First-principles data

mBEEF run on tetragonal Mg3TiPd4 in P4/mmm, #123 finished: atomic volume = 16 A^3/atom
r2SCAN run on rhombohedral CaLaNS in R3m, #160 finished: atomic volume = 21 A^3/atom
PET-MAD-S 1.6 (machine-learned potential) run on monoclinic Cu5Sb in C2/m, #12 finished: heat of formation = 0.1 eV per atom
HSE06 run on tetragonal SrCuGa3 in I4mm, #107 finished: theoretical band gap E_g = 0.0 eV
r2SCAN run on trigonal TlCdRhCl6 in P312, #149 finished: atomic volume = 29 A^3/atom
r2SCAN+D3(BJ) run on Sn3SeS5 in R3 finished: crystal density = 4.657 g/cm³, average nearest-neighbor distance ⟨d_NN⟩ = 2.581 Å, a-axis lattice constant = 6.384 Å, unit-cell edge length c = 18.05 Å, mean Sn-site bond distance (CN = 6) = 2.593 Å
HSE06 run on monoclinic Ga3P2Sb in Cm, #8 finished: theoretical smallest valence-to-conduction band gap at the same k-point = 0.649 eV [measured: Ga3P2Sb (alloy, F-43m): band gap 1.7 eV (film, spectroscopic ellipsometry)]
rVV10 run on hexagonal Ge2Bi2Te5 in P-3m1, #164 finished: lowest optical phonon frequency at Γ (imaginary shown as negative) = -55.32 cm⁻¹
PET-OMAD-S (machine-learned potential) run on MgSn3S2Se2 in R-3m finished: C44 = 41.59 GPa, ν (Hill average) = 0.323, isotropic aggregate V_P = 4.053 km/s, aggregate shear-wave velocity V_S = 2.072 km/s, Debye temperature Θ_D from the average sound velocity = 241.6 K
PBEsol run on monoclinic ordered Al0.5Ga1.5O3 in Pc, #7 finished: relative permittivity ε_r (electronic contribution, averaged over directions) = 4.347, long-wavelength refractive index n_∞ averaged over polarisation directions = 2.085
PBEsol+DMFT run on tetragonal CoNi2MgC in P4/mmm, #123 finished: maximum dynamically screened moment of a d shell in the paramagnetic state = 0.350 μB, max. d-shell μ_inst = 1.426 μB, quasiparticle mass enhancement 1/Z = 1.474
PBEsol run on tetragonal magnesium telluride in P4_2/mnm, #136 finished: theoretical band gap E_g = 2.3 eV [measured: MgTe (F-43m): band gap 3.5 eV (quoted in the Experimental column of Table 1)]
HSE06+D3(BJ) run on triclinic TiTeSe2S2 in P-1, #2 finished: theoretical smallest valence-to-conduction band gap at the same k-point = 0.246 eV
r2SCAN+D3(BJ) run on triclinic C2ClNO in P-1, #2 finished: length of lattice vector b = 6.692 Å, crystal density = 1.720 g/cm³, average nearest-neighbor distance ⟨d_NN⟩ = 1.284 Å, minimum distance from Cl to its nearest neighbors = 1.736 Å, distance from Cl to its farthest first-shell neighbor = 1.736 Å
r2SCAN run on tetragonal LiBiTi2O6 in P4mm, #99 finished: directionally averaged hole effective mass (harmonic mean) = 0.576 m_e
PET-OMat-S (machine-learned potential) run on tetragonal Ti2Co in I4/mmm, #139, at a pressure of 8 GPa finished: lowest optical phonon frequency at Γ (imaginary shown as negative) = 199.6 cm⁻¹